Calculated properties

formula  symmetry  system  functional  volume [Å³/atom]  expt.
NiO  P4/nmm, no. 129  -  DFT-LDA  9.7  NiO (Fm-3m): volume = 9.11 Å³/atom (diffraction)
zinc-blende SiGe  -  +1.5% biaxial strain in the (001) plane  SevenNet-0 (machine-learned potential)  22.2  -
Cd5S4Te  I-4m2, no. 119  -  DFT (PBEsol)  26.5  -
TiPdSi2  Pmmm, no. 47  -  DFT (PBEsol)  13.8  -
Eu3Rh9Pb3Ge2  P-62m, no. 189  -  PBE+U  18.9  -
IrRhCo8  P3m1  -0.75% biaxial strain in the (0001) plane  DFT (PBE)  11.7  -
L12-ordered Cu3Ag  -  +1% biaxial strain in the (001) plane  PET-OMat-S (machine-learned potential)  13.4  -
NaLaZr2O6  P4/mmm, no. 123  -  DFT (PBE)  14.1  -
ZrSi5Ge6  Cm, no. 8  -  vdW-DF-cx  21.2  -
Zn2NBr  P3m1, no. 156  -  DFT (PBE)  19.6  -
SrNi2As2  I4/mmm, no. 139  +2% biaxial strain in the (001) plane  PET-MAD-S 1.6 (machine-learned potential)  18.3  -
Sr2RuHfO6  P4/mmm  at 8 GPa  MACE-MPA-0 (machine-learned potential)  12.9  -
MgCdS2  P4/mmm, no. 123  -  DFT (PBEsol)  18.7  -
CoPtPdZn  Pmm2, no. 25  +1% biaxial strain in the (100) plane  DFT (PBE)  14.2  -
Au7GeSi  P3m1  -  MACE-MPA-0 (machine-learned potential)  18.0  -
ScTaO4  P-4m2, no. 115  -  PET-MAD-S 1.6 (machine-learned potential)  10.5  -
AlBN2  P3m1, no. 156  -  rVV10  11.4  -
ScAlO3  R-3c, no. 167  at 2 GPa  PET-MAD-S 1.6 (machine-learned potential)  9.4  ScAlO3 (Pnma) at ambient pressure: volume = 9.30 Å³/atom (293 K, diffraction)
ZnSe  P4/nmm  -1.5% biaxial strain in the (001) plane  PBEsol+D3(BJ)-ATM  20.1  unstrained ZnSe (F-43m): volume = 22.55 Å³/atom (diffraction)
Cu3PS4  Pm, no. 6  -  DFT-LDA  16.6  Cu3PS4 (Pmn21): volume = 17.52 Å³/atom (diffraction)
Pb2Si3C4Ge  P3m1, no. 156  +1.5% biaxial strain in the (0001) plane  rev-vdW-DF2  15.6  -
CoNi2Cu4  Imm2  -  MACE-MPA-0 (machine-learned potential)  11.5  -
Ru4Pt2NiAl7  P4mm, no. 99  at 6 GPa  DFT (PBEsol)  12.9  -
MgI2  R-3m, no. 166  -  PBE+D3(BJ)  33.6  MgI2 (P-3m1): volume = 34.18 Å³/atom (150 K, diffraction)